DFT results

Crystal; Symmetry; System; Functional; Remark; Result; experiment
Y3InN2; P6_3/mmc, no. 194; neutral point defect Y_{In}, 36-atom host supercell; DFT (LDA); -; density of states within about 0.4 eV of the Fermi level 0.504 states/eV per atom; -
CaRhGeSi2; I4mm, no. 107; -; PBEsol+DMFT; -; "largest lasting moment of a d shell in the paramagnet 0.056 μB; largest instantaneous moment of a d shell 1.105 μB"; -
Zr2Ta2WC5; C2/m, no. 12; neutral point defect H_{i}, 30 atoms per supercell, pure elements as reference; DFT-r2SCAN; -; formation energy 1.6 eV; -
In2Te; Cmcm, no. 63; (100) face, 6.5 Å thick layer; DFT-PBEsol; -; work function 4.1 eV; -
Ti2Fe2CoIrIn2; P-4m2, no. 115; -; OFR2; doubtful: it includes the strain energy of another functional's geometry; energy of mixing from TiFeIrIn and TiFeCoIn in the F-43m structure 4.281 meV/atom; -
ScHfGe4; Amm2, no. 38; (010) face, 3.8 Å thick layer; DFT-PBEsol; doubtful; work function 4.5 eV; -
LaScRhSi2; I-4m2; (100) surface, 8.3 Å film; HISS; -; work function 3.4 eV; -
rocksalt niobium carbide; -; -; WC; -; volume 11 Å³/atom; volume 11.16 Å³/atom (diffraction)